First-principles data

Within DFT (PBEsol), Al3GaY2N6 in Cm (on the lattice of In2GaAl3N6) is found to have a mean distance to the nearest neighbour of 1.931 Å and a mean distance from the Y site to its 4 nearest neighbours of 2.208 Å.

Within r2SCAN+rVV10, L10 MnGa in P4/mmm is found to have a density of states within about 0.2 eV of the Fermi level of 0.460 states/eV per atom, a mean Fermi velocity of 5.489 10⁵ m/s, a spin polarisation near the Fermi level of -27.02 % and a largest spin moment on one atom of 2.993 μB.

Within DFT (PBEsol), Cd4SSe2Te in P3m1 (-1% biaxial strain in the (0001) plane) is found to have a strain normal to the (0001) plane of 0.954 %.

Within r2SCAN meta-GGA, yttrium hexaboride in Pm-3m is found to have a bulk modulus of 180 GPa. Experimentally, it has a bulk modulus of 165.9 GPa (cubic CaB6-type, 300 K, synchrotron X-ray diffraction in diamond anvil cell).

Within DFT (PBEsol), 4H-germanium in P63/mmc (+1% biaxial strain in the (0001) plane) is found to have a volume of 23.3 Å³/atom. Experimentally, unstrained Ge (Fd-3m) has a volume of 22.64 Å³/atom (298 K, diffraction).

Within r2SCAN meta-GGA, NbTaNa2O6 in Fm-3m is found to have a lattice constant a of 7.896 Å, a density of 5.611 g/cm³, a mean distance to the nearest neighbour of 2.137 Å, a shortest distance from Nb to its first shell of neighbours of 1.973 Å and a longest distance from Nb to its first shell of neighbours of 1.973 Å.

Ga4Se3S in P3m1 (+1.2% shear strain between [11-20] and [0001]) was studied in r2SCAN+D3(BJ), where its mean distance to the nearest neighbour equals 2.419 Å, its shortest distance from S to its first shell of neighbours equals 2.366 Å and its longest distance from S to its first shell of neighbours equals 2.368 Å.

ZnAl in Fd-3m was studied in r2SCAN meta-GGA, where its density equals 4.853 g/cm³, its mean distance to the nearest neighbour equals 2.738 Å, its lattice constant a equals 6.323 Å and its mean distance from the Zn site to its 8 nearest neighbours equals 2.738 Å.

Ru3CaSr2O9 in P4/mmm was studied in r2SCAN meta-GGA, where its density of states within about 0.4 eV of the Fermi level equals 0.267 states/eV per atom and its spin polarisation near the Fermi level equals -60.41 %.

yavapaiite-type BaGeP2O8 in C2/m (-3% uniaxial strain along [100]) was studied in DFT (PBEsol) (remark: doubtful), where its hole mass (harmonic mean over directions) equals 2.086 m_e.

lonsdaleite (carbon) (-4.5% biaxial strain in the (10-10) plane, other dimensions held) was studied in non-SCC DFTB (tight binding), where its energy relative to the unstrained cell equals 112.4 meV/atom and its mean in-plane stress, positive in tension equals -78.55 GPa.

Within rev-vdW-DF2, BaPbSn2O6 in Amm2 (-0.8% biaxial strain in the (001) plane) is found to have an energy relative to the unstrained cell of 1.874 meV/atom and a mean in-plane stress, positive in tension of -2.402 GPa.